DFT results

Crystal  Space group  System  Theory  Volume [Å³/atom]  lab value
AgCuCr2O4  C2/m  -  GGA-PBEsol  11  -
PbCaTi2O6  P4/mmm  -  GGA-PBE  12  -
MoCoSi  P-62m  -0.75% strain applied along the [11-20] axis  GGA-PBE  13  -
hexagonal WC  P-6m2  -  PBE+rVV10L  10  volume 10.38 Å³/atom (diffraction)
PdCoO2 delafossite  -  -  PET-OMAD-S (machine-learned potential)  10  -
InAgTe2  P-421m  +1.5% biaxial strain in the (100) plane  r2SCAN meta-GGA  29  unstrained InAgTe2 (I-42d): volume 33.02 Å³/atom (diffraction)
rock-salt HfN  Fm-3m  -  DFT-LDA  11  volume 11.53 Å³/atom (diffraction)
FeSbAs  Pmn21  -1% biaxial strain in the (001) plane  PET-OMAD-S (machine-learned potential)  17  -